Simulation summary

B2 RuAl [Pm-3m] by r2SCAN (remark: doubtful: it includes the strain energy of another functional's geometry) → formation energy -0.71 eV/atom [measured: formation enthalpy = -109 kJ/mol (calorimetry)]
trigonal CoNiAs2 [P-3m1] by SevenNet-l3i5 (machine-learned potential) → formation energy -0.29 eV/atom
Sr3Fe2O5 [Immm] by r2SCAN (remark: doubtful: it includes the strain energy of another functional's geometry) → formation energy -2.33 eV/atom
tetragonal Nb2CrFe [P4/mmm] by MACE-MPA-0 (machine-learned potential) → formation energy -0.02 eV/atom